Task: estimate the PBEsol on HSE06 bands+SOC result for TiSiC$_2$ [R3m, no. 160].
Answer: isotropically averaged electron mobility μ$_e$ at 300 K 63.89 cm²/Vs, basal-plane electron mobility at 300 K 67.20 cm²/Vs, c-axis electron mobility μ$_n$ (300 K) 57.26 cm²/Vs, Tr(μ$_h$)/3 at T = 300 K 45.69 cm²/Vs, mobility of holes parallel to the basal plane at T = 300 K 30.45 cm²/Vs and hole mobility parallel to c at T = 300 K 76.16 cm²/Vs

Q: What does PBEsol on HSE06 bands+SOC give for B3 BeTe (uniaxial strain ε = +0.5% along [111])?
A: The isotropically averaged electron mobility μ$_e$ at 300 K is 442.3 cm²/Vs, the longitudinal electron mobility (parallel to stress, 300 K) is 460.9 cm²/Vs, the electron mobility μ$_e$ at 300 K averaged over directions normal to the stress axis is 432.9 cm²/Vs, the Tr(μ$_h$)/3 at T = 300 K is 646.8 cm²/Vs, the hole mobility along the stress direction at 300 K is 439.6 cm²/Vs and the 300 K mobility of holes averaged over directions perpendicular to the stress is 750.3 cm²/Vs.
Experiment gives unstrained BeTe (zincblende, F-43m) a hole mobility of 20 cm²/(V s) (298 K).

Q: What does PBEsol on HSE06 bands+SOC give for wurtzite BAs?
A: The isotropically averaged electron mobility μ$_e$ at 300 K is 550.4 cm²/Vs, the basal-plane electron mobility at 300 K is 736.4 cm²/Vs, the c-axis electron mobility μ$_n$ (300 K) is 178.4 cm²/Vs and the hole mobility parallel to c at T = 300 K is 3204 cm²/Vs.

Q: What does PBEsol on HSE06 bands+SOC give for ordered Sc$_{0.5}$In$_{0.5}$N [P3m1, no. 156]?
A: The isotropically averaged electron mobility μ$_e$ at 300 K is 621.8 cm²/Vs, the basal-plane electron mobility at 300 K is 761.0 cm²/Vs, the c-axis electron mobility μ$_n$ (300 K) is 343.5 cm²/Vs, the μ$_n$ (∥ strain plane, avg., 300 K) is 761.0 cm²/Vs, the electron mobility μ$_e$ normal to the strain plane at 300 K is 343.5 cm²/Vs and the Tr(μ$_h$)/3 at T = 300 K is 16.62 cm²/Vs.

Task: estimate the PBEsol on HSE06 bands+SOC result for ordered In$_{0.5}$Al$_{0.5}$N [R$\bar{3}$m, no. 166] (+2.25% shear deformation between [1$\bar{1}$00] and [0001]).
Answer: isotropically averaged electron mobility μ$_e$ at 300 K 638.7 cm²/Vs and Tr(μ$_h$)/3 at T = 300 K 82.77 cm²/Vs

Q: What does PBEsol on HSE06 bands+SOC give for GaSrGeH [P3m1, no. 156]?
A: The isotropically averaged electron mobility μ$_e$ at 300 K is 219.4 cm²/Vs, the basal-plane electron mobility at 300 K is 294.9 cm²/Vs, the c-axis electron mobility μ$_n$ (300 K) is 68.49 cm²/Vs, the Tr(μ$_h$)/3 at T = 300 K is 357.7 cm²/Vs, the mobility of holes parallel to the basal plane at T = 300 K is 430.9 cm²/Vs and the hole mobility parallel to c at T = 300 K is 211.3 cm²/Vs.

Task: estimate the PBEsol on HSE06 bands+SOC result for AlAs (external pressure of 4 GPa).
Answer: isotropically averaged electron mobility μ$_e$ at 300 K 538.1 cm²/Vs and Tr(μ$_h$)/3 at T = 300 K 201.6 cm²/Vs
When AlAs (F-43m) is measured, the electron mobility is 280 cm²/(V s) (300 K, weak doping limit). When AlAs (F-43m) at ambient pressure is measured, the hole mobility is 105 cm²/(V s) (300 K, Hall mobility, relatively pure samples).

Task: estimate the PBEsol on HSE06 bands+SOC result for cubic BP.
Answer: isotropically averaged electron mobility μ$_e$ at 300 K 1406 cm²/Vs and Tr(μ$_h$)/3 at T = 300 K 1009 cm²/Vs
As measured, it has an electron mobility of 40 cm²/(V s) (zincblende, 300 K, approximate) and a hole mobility of 500 cm²/(V s) (adamantine, 300 K, Hall mobility).

Q: What does PBEsol on HSE06 bands+SOC give for GaB$_2$N$_2$P [I$\bar{4}$m2, no. 119]?
A: The isotropically averaged electron mobility μ$_e$ at 300 K is 237.6 cm²/Vs, the basal-plane electron mobility at 300 K is 343.1 cm²/Vs, the c-axis electron mobility μ$_n$ (300 K) is 26.60 cm²/Vs, the μ$_n$ (∥ strain plane, avg., 300 K) is 343.1 cm²/Vs, the electron mobility μ$_e$ normal to the strain plane at 300 K is 26.60 cm²/Vs and the Tr(μ$_h$)/3 at T = 300 K is 223.6 cm²/Vs.

Q: What does PBEsol on HSE06 bands+SOC give for YSeH [P$\bar{6}$m2, no. 187]?
A: The isotropically averaged electron mobility μ$_e$ at 300 K is 381.7 cm²/Vs, the basal-plane electron mobility at 300 K is 470.6 cm²/Vs, the c-axis electron mobility μ$_n$ (300 K) is 203.8 cm²/Vs, the longitudinal electron mobility (parallel to stress, 300 K) is 470.6 cm²/Vs, the electron mobility μ$_e$ at 300 K averaged over directions normal to the stress axis is 337.2 cm²/Vs and the Tr(μ$_h$)/3 at T = 300 K is 427.7 cm²/Vs.

Task: estimate the PBEsol on HSE06 bands+SOC result for NaCl-type CaTe (-1% (111) biaxial strain).
Answer: isotropically averaged electron mobility μ$_e$ at 300 K 99.97 cm²/Vs, μ$_n$ (∥ strain plane, avg., 300 K) 100.2 cm²/Vs, electron mobility μ$_e$ normal to the strain plane at 300 K 99.60 cm²/Vs, Tr(μ$_h$)/3 at T = 300 K 95.84 cm²/Vs, average hole drift mobility in the plane of strain at 300 K 108.4 cm²/Vs and p-type carrier mobility at 300 K, perpendicular to the plane of applied strain 70.66 cm²/Vs

Task: estimate the PBEsol on HSE06 bands+SOC result for rock-salt SrS [Fm$\bar{3}$m, no. 225] (uniaxial strain ε = +1% along [001]).
Answer: isotropically averaged electron mobility μ$_e$ at 300 K 53.97 cm²/Vs, longitudinal electron mobility (parallel to stress, 300 K) 55.03 cm²/Vs and electron mobility μ$_e$ at 300 K averaged over directions normal to the stress axis 53.44 cm²/Vs

Q: What does PBEsol on HSE06 bands+SOC give for CdZnSe2 [P-4m2] (-3% uniaxial strain along [001])?
A: The isotropically averaged electron mobility μ$_e$ at 300 K is 748.9 cm²/Vs, the longitudinal electron mobility (parallel to stress, 300 K) is 723.2 cm²/Vs, the electron mobility μ$_e$ at 300 K averaged over directions normal to the stress axis is 761.8 cm²/Vs, the Tr(μ$_h$)/3 at T = 300 K is 52.21 cm²/Vs, the hole mobility along the stress direction at 300 K is 50.39 cm²/Vs and the 300 K mobility of holes averaged over directions perpendicular to the stress is 53.12 cm²/Vs.

Q: What does PBEsol on HSE06 bands+SOC give for 3C-SiC [F-43m]?
A: The isotropically averaged electron mobility μ$_e$ at 300 K is 2051 cm²/Vs, the longitudinal electron mobility (parallel to stress, 300 K) is 2051 cm²/Vs, the electron mobility μ$_e$ at 300 K averaged over directions normal to the stress axis is 2051 cm²/Vs, the Tr(μ$_h$)/3 at T = 300 K is 167.9 cm²/Vs, the hole mobility along the stress direction at 300 K is 167.9 cm²/Vs and the 300 K mobility of holes averaged over directions perpendicular to the stress is 167.9 cm²/Vs.
In the lab, it shows an electron mobility of 800 cm²/(V s) (295 K, Hall mobility) and a hole mobility of 100 cm²/(V s) (295 K, Hall mobility).

Task: estimate the PBEsol on HSE06 bands+SOC result for GaAs (external pressure of 6 GPa).
Answer: isotropically averaged electron mobility μ$_e$ at 300 K 292.5 cm²/Vs and Tr(μ$_h$)/3 at T = 300 K 515.3 cm²/Vs
Experiment gives GaAs (F-43m) at ambient pressure a hole mobility of 380 cm²/(V s). Experiment gives GaAs (cubic, F-43m) at ambient pressure an electron mobility of 8500 cm²/(V s) (300 K).

Task: estimate the PBEsol on HSE06 bands+SOC result for rhombohedral Al$_4$C$_3$ (external pressure of 16 GPa).
Answer: isotropically averaged electron mobility μ$_e$ at 300 K 315.8 cm²/Vs, basal-plane electron mobility at 300 K 386.8 cm²/Vs, c-axis electron mobility μ$_n$ (300 K) 173.8 cm²/Vs, Tr(μ$_h$)/3 at T = 300 K 20.91 cm²/Vs, mobility of holes parallel to the basal plane at T = 300 K 26.46 cm²/Vs and hole mobility parallel to c at T = 300 K 9.812 cm²/Vs

Q: What does PBEsol on HSE06 bands+SOC give for ordered Sc$_{0.5}$Al$_{0.5}$N [P3m1, no. 156] (-4.5% (0001) biaxial strain)?
A: The isotropically averaged electron mobility μ$_e$ at 300 K is 44.28 cm²/Vs, the μ$_n$ (∥ strain plane, avg., 300 K) is 64.66 cm²/Vs, the electron mobility μ$_e$ normal to the strain plane at 300 K is 3.539 cm²/Vs, the Tr(μ$_h$)/3 at T = 300 K is 35.64 cm²/Vs, the average hole drift mobility in the plane of strain at 300 K is 36.31 cm²/Vs and the p-type carrier mobility at 300 K, perpendicular to the plane of applied strain is 34.31 cm²/Vs.

Task: estimate the PBEsol on HSE06 bands+SOC result for GaBP$_2$ [P3m1, no. 156] (+2% (0001) biaxial strain).
Answer: isotropically averaged electron mobility μ$_e$ at 300 K 213.2 cm²/Vs, μ$_n$ (∥ strain plane, avg., 300 K) 232.2 cm²/Vs, electron mobility μ$_e$ normal to the strain plane at 300 K 175.2 cm²/Vs, Tr(μ$_h$)/3 at T = 300 K 510.3 cm²/Vs, average hole drift mobility in the plane of strain at 300 K 584.6 cm²/Vs and p-type carrier mobility at 300 K, perpendicular to the plane of applied strain 361.7 cm²/Vs

Task: estimate the PBEsol on HSE06 bands+SOC result for wurtzite InN [P63mc] (at 10 GPa).
Answer: isotropically averaged electron mobility μ$_e$ at 300 K 2856 cm²/Vs, basal-plane electron mobility at 300 K 3184 cm²/Vs, c-axis electron mobility μ$_n$ (300 K) 2199 cm²/Vs, Tr(μ$_h$)/3 at T = 300 K 51.42 cm²/Vs, mobility of holes parallel to the basal plane at T = 300 K 59.50 cm²/Vs and hole mobility parallel to c at T = 300 K 35.27 cm²/Vs
Experimentally, InN (P63mc) at ambient pressure has an electron mobility of 3100 cm²/(V s) (300 K). Experimentally, InN (wurtzite, P63mc) at ambient pressure has an electron mobility of 3200 cm²/(V s) and a hole mobility of 30 cm²/(V s) (300 K).

Q: What does PBEsol on HSE06 bands+SOC give for antifluorite Li$_2$S (-2.4% (111) biaxial strain)?
A: The isotropically averaged electron mobility μ$_e$ at 300 K is 150.8 cm²/Vs, the μ$_n$ (∥ strain plane, avg., 300 K) is 154.2 cm²/Vs and the electron mobility μ$_e$ normal to the strain plane at 300 K is 144.1 cm²/Vs.

Task: estimate the PBEsol on HSE06 bands+SOC result for wurtzite AlP (remark: doubtful).
Answer: isotropically averaged electron mobility μ$_e$ at 300 K 303.0 cm²/Vs, basal-plane electron mobility at 300 K 393.7 cm²/Vs, c-axis electron mobility μ$_n$ (300 K) 121.6 cm²/Vs, Tr(μ$_h$)/3 at T = 300 K 99.46 cm²/Vs and mobility of holes parallel to the basal plane at T = 300 K 110.2 cm²/Vs
Measurements on AlP (phase not stated) find an electron mobility of 80 cm²/(V s) (300 K, maximum (intrinsic or purest) value). Measurements on AlP (zincblende, F-43m) find an electron mobility of 80 cm²/(V s) (300 K, intrinsic).

Q: What does PBEsol on HSE06 bands+SOC give for ordered Sc$_{0.5}$Ga$_{0.5}$N [P3m1, no. 156] (-1% (0001) biaxial strain)?
A: The isotropically averaged electron mobility μ$_e$ at 300 K is 730.4 cm²/Vs, the μ$_n$ (∥ strain plane, avg., 300 K) is 887.6 cm²/Vs and the electron mobility μ$_e$ normal to the strain plane at 300 K is 416.0 cm²/Vs.

Task: estimate the PBEsol on HSE06 bands+SOC result for GaN (external pressure of 9 GPa).
Answer: isotropically averaged electron mobility μ$_e$ at 300 K 1365 cm²/Vs, basal-plane electron mobility at 300 K 1456 cm²/Vs, c-axis electron mobility μ$_n$ (300 K) 1183 cm²/Vs, Tr(μ$_h$)/3 at T = 300 K 62.09 cm²/Vs, mobility of holes parallel to the basal plane at T = 300 K 69.29 cm²/Vs and hole mobility parallel to c at T = 300 K 47.69 cm²/Vs
Experimentally, GaN (P63mc) at ambient pressure has an electron mobility of 900 cm²/(V s) (bulk) and a hole mobility of 0.001 m²/(V s), or 10 cm²/(V s) (298 K, low field). Experimentally, GaN (hexagonal, P63mc) at ambient pressure has a hole mobility of 10 cm²/(V s) (300 K). Experimentally, GaN (wurtzite, P63mc) at ambient pressure has an electron mobility of 1200 cm²/(V s) (bulk), an electron mobility of 0.1 m²/(V s) (300 K) and a hole mobility of 30 cm²/(V s).

Task: estimate the PBEsol on HSE06 bands+SOC result for AlN (-0.5% (10$\bar{1}$0) biaxial strain).
Answer: isotropically averaged electron mobility μ$_e$ at 300 K 756.2 cm²/Vs, μ$_n$ (∥ strain plane, avg., 300 K) 689.6 cm²/Vs, electron mobility μ$_e$ normal to the strain plane at 300 K 889.4 cm²/Vs, Tr(μ$_h$)/3 at T = 300 K 69.64 cm²/Vs, average hole drift mobility in the plane of strain at 300 K 89.88 cm²/Vs and p-type carrier mobility at 300 K, perpendicular to the plane of applied strain 29.18 cm²/Vs
In experiments on unstrained AlN (P63mc), the electron mobility is 426 cm²/(V s). In experiments on unstrained AlN (wurtzite, P63mc), the hole mobility is 14 cm²/(V s) (300 K, intrinsic).